Simulation summary

TiSiC2 (space group No. 115)
functional: LDA
min. optical phonon freq. at Γ (imag. as negative): 137.8 cm^-1

InGaN2 (space group P3m1)
functional: GGA-PBEsol
calculated band-gap energy: 0.30 eV
experiment: In0.5Ga0.5N (alloy, wurtzite, P63mc): band gap 1.75 eV (film, 295 K, optical absorption)

AgCuAl (space group F-43m)
functional: LDA
bulk elastic modulus: 110 GPa

ordered Mg2Sn0.25Si0.75 (space group No. 221)
functional: GGA-PBE
heat of formation: -0.15 eV atom⁻¹

Ga2AlAs2Sb (space group I-4m2)
functional: r²SCAN
V/N: 24.8 Å³ per atom

TiTaW2 (space group P4mm)
functional: PET-OMat-S (machine-learned potential)
elastic tensor component C44: 58.03 GPa
νH: 0.367
vL (polycrystal): 4.308 km s⁻¹
polycrystalline shear wave velocity: 1.976 km s⁻¹
Debye temperature from elastic constants: 259.1 K

fluorite-type cobalt disilicide, +0.75% [001] uniaxial strain
functional: GGA-PBEsol
basal-plane ρλ: 9.354 10⁻¹⁶ Ω m²
ρλ along the c-axis: 9.180 10⁻¹⁶ Ω m²
total energy per atom referenced to zero strain: 0.302 meV atom⁻¹
uniaxial stress (+ tensile, − compressive): 1.034 GPa

ilmenite-type zinc metatitanate
functional: GGA-PBEsol
G_VRH: 59.68 GPa
Hill Young's modulus EH: 162.1 GPa
elastic tensor component C11: 336.2 GPa
elastic tensor component C12: 173.1 GPa
elastic tensor component C13: 116.6 GPa